{"formula": "TiIrPt", "sg": "No. 194", "xc": "r²SCAN", "lattice constant a [Å]": 4.362, "c-axis length [Å]": 5.437, "crystallographic density Dx [g/cm^3]": 16.13, "mean nearest-neighbour (NN) spacing [Å]": 2.585}
{"formula": "V2Sn", "sg": "No. 139", "case": "at 3 GPa", "xc": "r²SCAN", "lattice constant a [Å]": 3.235, "c-axis length [Å]": 8.822, "crystallographic density Dx [g/cm^3]": 7.936, "mean nearest-neighbour (NN) spacing [Å]": 2.628, "shortest V–X distance (X in the first shell) [Å]": 2.555, "maximum first-shell bond length around vanadium [Å]": 2.812}
{"formula": "Sr5MgO6", "sg": "C2/m", "case": "+1% biaxial strain in the (100) plane", "xc": "r²SCAN", "lattice constant a [Å]": 6.134, "length of lattice vector b [Å]": 10.80, "c-axis length [Å]": 6.200, "crystallographic density Dx [g/cm^3]": 4.796, "mean nearest-neighbour (NN) spacing [Å]": 2.431, "shortest Sr–X distance (X in the first shell) [Å]": 2.501}
{"formula": "BeAg2SnTe4", "sg": "No. 121", "xc": "r²SCAN", "lattice constant a [Å]": 6.087, "c-axis length [Å]": 13.10, "crystallographic density Dx [g/cm^3]": 5.841, "mean nearest-neighbour (NN) spacing [Å]": 2.598}
{"formula": "AgSnCl3", "sg": "No. 1", "xc": "GGA-PBEsol", "lattice constant a [Å]": 4.233, "length of lattice vector b [Å]": 5.623, "c-axis length [Å]": 6.612, "crystallographic density Dx [g/cm^3]": 3.639, "mean nearest-neighbour (NN) spacing [Å]": 2.557}
{"formula": "Ti2NbC", "sg": "C2/m", "xc": "r²SCAN", "lattice constant a [Å]": 5.128, "length of lattice vector b [Å]": 3.058, "c-axis length [Å]": 7.512, "crystallographic density Dx [g/cm^3]": 5.829, "mean nearest-neighbour (NN) spacing [Å]": 2.286, "conventional unit cell angle β [degrees]": 103.9}
{"formula": "ordered Mg0.5Zn0.5S", "sg": "No. 26", "xc": "r²SCAN", "lattice constant a [Å]": 3.907, "length of lattice vector b [Å]": 6.794, "c-axis length [Å]": 6.368, "crystallographic density Dx [g/cm^3]": 3.022, "mean nearest-neighbour (NN) spacing [Å]": 2.364}
{"formula": "Cr2Mn", "sg": "No. 63", "case": "-0.8% biaxial strain in the (010) plane", "xc": "r²SCAN", "lattice constant a [Å]": 2.785, "length of lattice vector b [Å]": 11.96, "c-axis length [Å]": 3.944, "crystallographic density Dx [g/cm^3]": 8.037, "mean nearest-neighbour (NN) spacing [Å]": 2.401, "shortest Mn–X distance (X in the first shell) [Å]": 2.414}
{"formula": "Ti3Co4Zn", "sg": "No. 166", "xc": "r²SCAN", "lattice constant a [Å]": 4.151, "c-axis length [Å]": 20.40, "crystallographic density Dx [g/cm^3]": 7.278, "mean nearest-neighbour (NN) spacing [Å]": 2.504}
{"formula": "SrPdSb", "sg": "No. 194", "xc": "r²SCAN", "lattice constant a [Å]": 4.526, "c-axis length [Å]": 9.290, "crystallographic density Dx [g/cm^3]": 6.364, "mean nearest-neighbour (NN) spacing [Å]": 2.907}
{"formula": "CsK2Rb2F5", "sg": "No. 12", "case": "-2% uniaxial strain along [001]", "xc": "r²SCAN", "lattice constant a [Å]": 13.19, "length of lattice vector b [Å]": 3.962, "c-axis length [Å]": 9.484, "crystallographic density Dx [g/cm^3]": 3.647, "mean nearest-neighbour (NN) spacing [Å]": 2.715, "shortest K–X distance (X in the first shell) [Å]": 2.649}
{"formula": "Sc3Se2S", "sg": "No. 71", "case": "+1% uniaxial strain along [001]", "xc": "r²SCAN", "lattice constant a [Å]": 3.785, "length of lattice vector b [Å]": 5.334, "c-axis length [Å]": 11.65, "crystallographic density Dx [g/cm^3]": 4.588, "mean nearest-neighbour (NN) spacing [Å]": 2.608, "shortest Se–X distance (X in the first shell) [Å]": 2.685}
{"formula": "Ca2Mg3Pd", "sg": "R-3m", "xc": "r²SCAN", "lattice constant a [Å]": 6.015, "c-axis length [Å]": 14.13, "crystallographic density Dx [g/cm^3]": 2.919, "mean nearest-neighbour (NN) spacing [Å]": 3.082}
{"formula": "Heusler ZrPd2Al", "xc": "r²SCAN", "lattice constant a [Å]": 6.423, "crystallographic density Dx [g/cm^3]": 8.299, "mean nearest-neighbour (NN) spacing [Å]": 2.781, "shortest Pd–X distance (X in the first shell) [Å]": 2.781, "maximum first-shell bond length around palladium [Å]": 2.781, "expt.": "a = 6.406 Å (polycrystal, powder XRD)"}
{"formula": "CdHgZn2S4", "sg": "R3m", "case": "-4.5% uniaxial strain along [11-20]", "xc": "HSE", "lattice constant a [Å]": 4.008, "c-axis length [Å]": 39.89, "crystallographic density Dx [g/cm^3]": 5.314, "mean nearest-neighbour (NN) spacing [Å]": 2.402, "shortest Hg–X distance (X in the first shell) [Å]": 2.496, "maximum first-shell bond length around mercury [Å]": 2.528}
{"formula": "BiSAt", "sg": "No. 11", "xc": "r²SCAN", "lattice constant a [Å]": 7.395, "length of lattice vector b [Å]": 4.238, "c-axis length [Å]": 7.425, "crystallographic density Dx [g/cm^3]": 6.473, "mean nearest-neighbour (NN) spacing [Å]": 2.878, "conventional unit cell angle β [degrees]": 96.03}
{"formula": "Al6MoWCo4", "sg": "No. 139", "xc": "r²SCAN", "lattice constant a [Å]": 3.974, "c-axis length [Å]": 19.18, "crystallographic density Dx [g/cm^3]": 7.426, "mean nearest-neighbour (NN) spacing [Å]": 2.486}
{"formula": "MgInGaO4", "sg": "No. 160", "case": "-1% biaxial strain in the (0001) plane", "xc": "r²SCAN", "lattice constant a [Å]": 3.309, "c-axis length [Å]": 25.53, "crystallographic density Dx [g/cm^3]": 5.615, "mean nearest-neighbour (NN) spacing [Å]": 1.980, "shortest O–X distance (X in the first shell) [Å]": 1.912, "maximum first-shell bond length around oxygen [Å]": 2.183}
{"formula": "TiRu2RhAl2", "sg": "Cmmm", "case": "-1.2% uniaxial strain along [010]", "xc": "r²SCAN", "lattice constant a [Å]": 4.290, "length of lattice vector b [Å]": 12.45, "c-axis length [Å]": 3.049, "crystallographic density Dx [g/cm^3]": 8.297, "mean nearest-neighbour (NN) spacing [Å]": 2.572, "shortest Ru–X distance (X in the first shell) [Å]": 2.568}
{"formula": "TiTa2Nb3", "sg": "P4/mmm", "case": "-3% uniaxial strain along [110]", "xc": "r²SCAN", "lattice constant a [Å]": 3.281, "c-axis length [Å]": 9.915, "crystallographic density Dx [g/cm^3]": 10.72, "mean nearest-neighbour (NN) spacing [Å]": 2.793, "shortest Nb–X distance (X in the first shell) [Å]": 2.783, "maximum first-shell bond length around niobium [Å]": 2.907}
{"formula": "Sr2Au3Si", "sg": "No. 25", "xc": "r²SCAN", "lattice constant a [Å]": 4.160, "length of lattice vector b [Å]": 4.540, "c-axis length [Å]": 7.888, "crystallographic density Dx [g/cm^3]": 8.853, "mean nearest-neighbour (NN) spacing [Å]": 2.784, "average distance from Si to its 3 nearest neighbors [Å]": 2.468}
{"formula": "tetragonal potassium azide", "xc": "GGA-PBEsol", "lattice constant a [Å]": 6.064, "c-axis length [Å]": 7.045, "crystallographic density Dx [g/cm^3]": 2.080, "mean nearest-neighbour (NN) spacing [Å]": 1.620, "expt.": "a = 6.09, c = 7.06 Å (tetragonal, F5_2), density = 2.04 g/cm³ (293 K)"}
{"formula": "GaAl5SbAs5", "sg": "No. 156", "case": "-1.5% biaxial strain in the (0001) plane", "xc": "HSE", "lattice constant a [Å]": 4.003, "c-axis length [Å]": 20.23, "crystallographic density Dx [g/cm^3]": 4.147, "mean nearest-neighbour (NN) spacing [Å]": 2.464, "shortest Ga–X distance (X in the first shell) [Å]": 2.459, "maximum first-shell bond length around gallium [Å]": 2.467}
{"formula": "CaIn2Te4", "sg": "No. 66", "xc": "r²SCAN", "lattice constant a [Å]": 7.213, "length of lattice vector b [Å]": 11.62, "c-axis length [Å]": 11.65, "crystallographic density Dx [g/cm^3]": 5.306, "mean nearest-neighbour (NN) spacing [Å]": 2.888}
{"formula": "CdGeTeO6", "sg": "No. 149", "xc": "HSE", "lattice constant a [Å]": 5.038, "c-axis length [Å]": 4.910, "crystallographic density Dx [g/cm^3]": 6.286, "mean nearest-neighbour (NN) spacing [Å]": 1.947}
{"formula": "NbReMo2Se8", "sg": "No. 25", "case": "+1.5% biaxial strain in the (010) plane", "xc": "r2SCAN+rVV10", "lattice constant a [Å]": 3.420, "length of lattice vector b [Å]": 12.65, "c-axis length [Å]": 5.876, "crystallographic density Dx [g/cm^3]": 7.202, "mean nearest-neighbour (NN) spacing [Å]": 2.537, "shortest Nb–X distance (X in the first shell) [Å]": 2.578}
{"formula": "Cs2BaCd2O4", "sg": "No. 12", "xc": "HSE", "lattice constant a [Å]": 13.73, "length of lattice vector b [Å]": 3.983, "c-axis length [Å]": 9.933, "crystallographic density Dx [g/cm^3]": 5.609, "mean nearest-neighbour (NN) spacing [Å]": 2.390, "conventional unit cell angle β [degrees]": 131.0}
{"formula": "spinel titanium(IV) sulfide", "xc": "r²SCAN", "lattice constant a [Å]": 9.810, "crystallographic density Dx [g/cm^3]": 3.152, "mean nearest-neighbour (NN) spacing [Å]": 2.428, "expt.": "TiS2 (hexagonal, P-3m1): density = 3.22 g/cm³"}
{"formula": "LaAu2Ag2", "sg": "No. 139", "xc": "GGA-PBEsol", "lattice constant a [Å]": 4.018, "c-axis length [Å]": 13.21, "crystallographic density Dx [g/cm^3]": 11.66, "mean nearest-neighbour (NN) spacing [Å]": 2.838}
{"formula": "2H-tungsten diselenide", "xc": "r2SCAN+D3(BJ)", "lattice constant a [Å]": 3.297, "c-axis length [Å]": 13.08, "crystallographic density Dx [g/cm^3]": 9.219, "mean nearest-neighbour (NN) spacing [Å]": 2.528, "average distance from Se to its 3 nearest neighbors [Å]": 2.528, "expt.": "a = 3.289, c = 12.988 Å, density = 9.2 g/cm³"}
{"formula": "Ti3Fe2Zn", "sg": "No. 123", "xc": "r²SCAN", "lattice constant a [Å]": 2.963, "c-axis length [Å]": 9.227, "crystallographic density Dx [g/cm^3]": 6.573, "mean nearest-neighbour (NN) spacing [Å]": 2.572, "shortest Ti–X distance (X in the first shell) [Å]": 2.543, "maximum first-shell bond length around titanium [Å]": 2.963}
{"formula": "Ti5Te", "sg": "No. 65", "case": "at 8 GPa", "xc": "GGA-PBEsol", "lattice constant a [Å]": 4.281, "length of lattice vector b [Å]": 12.55, "c-axis length [Å]": 3.584, "crystallographic density Dx [g/cm^3]": 6.330, "mean nearest-neighbour (NN) spacing [Å]": 2.711}